PBE0@PBE gives an isolated sheet of tetragonal Pb3SnO4 [I4mm] (1 layer) a calculated smallest direct gap of 3.967 eV.

DFT (PBEsol) predicts that a neutral Ti vacancy (V_Ti) (site 3 of 3) in orthorhombic Al8TaTi3 [Imm2] (24-atom cell) has a density of states within about 0.4 eV of the Fermi level of 0.449 states/eV per atom.

DFT-LDA predicts that a sheet of ZrPtS2Se2 [Pm] (1 layer) has a calculated smallest direct gap of 0.958 eV.

DFT (r2SCAN) predicts that ZrTiO4 [Pmn21] has a volume of 19 Å³ per atom.

DFT-LDA gives cubic SnSi3Ge4 [P-43m] a shear modulus (Hill average) of 53.63 GPa, a Young's modulus (Hill average) of 130.5 GPa, an energy of mixing from SiGe and SnGe in the F-43m structure of 32.83 meV/atom, a Poisson's ratio (Hill average) of 0.216, a Vickers hardness (empirical estimate) of 8.098 GPa and a longitudinal speed of sound in a polycrystal of 5.651 km/s.

DFT (PBEsol) gives a neutral Cs vacancy (V_Cs) in CsCl-type caesium bromide [Pm-3m] (32-atom cell, Br-rich) a formation energy of 0.6 eV.

DFT (r2SCAN) gives the (010) surface plane of orthorhombic dicalcium lead tetraoxide [Pbam] (14.6 Å film) an ionization energy of 5.2 eV.

DFT (PBE) gives the (010) surface of Sn3Te2 [P21/m] (8.1 Å film) a surface energy of 0.2 J/m².

DFT (PBE) gives trigonal B2PSb [P3m1] a volume of 15 Å³ per atom.

DFT (PBEsol) predicts that the (10-11) surface plane of hexagonal close-packed yttrium (5.4 Å film) has a work function of 3.2 eV. As measured, Y (P63/mmc) has a work function of 2.95 eV (zero-temperature intercept of linear fit in T).

DFT (PBE) gives the (001) surface plane of cubic nickelous oxide [Fm-3m] (6.3 Å film) (remark: not the ground state; doubtful) a density of states within about 0.2 eV of the Fermi level of 0.832 states/eV per atom and a spin polarisation near the Fermi level of -13.92 %.

PBE+D3(BJ) predicts that a neutral Se interstitial in Sn2Pt2SSe7 [P3m1] (36-atom cell, from the pure elements) has a formation energy of 1.7 eV.

DFT-LDA gives the (11-20) surface of LiFeSSe [P3m1] (8.8 Å film) (remark: doubtful) a mean distance to the nearest neighbour of 2.221 Å, a distance between the film's outermost nuclei of 8.349 Å and a shortest distance between two atoms of 2.042 Å.

DFT (PBE) predicts that cubic dinickel silicide [Fm-3m] has a formation energy of -0.4 eV per atom. Measurements on Ni2Si (Pnma) find a formation enthalpy of -141 kJ/mol (thermochemical value of Oelsen and Samson-Himmelstjerna).

DFT (r2SCAN) gives the (10-10) surface plane of trigonal Sn2AuPd [P-3m1] (11.0 Å film) (remark: doubtful: the k-mesh, or the interpolation on it, may be too coarse) a density of states within about 0.2 eV of the Fermi level of 0.497 states/eV per atom.

DFT (PBE) predicts that S substituting for P (S_P) in tetragonal GaAlP2 [P-4m2] (1 in 16) has a lattice constant a of 3.884 Å, a lattice constant c of 5.526 Å, a mean distance from the doped site to its 4 nearest neighbours of 2.468 Å and a change in volume per atom of -0.152 %.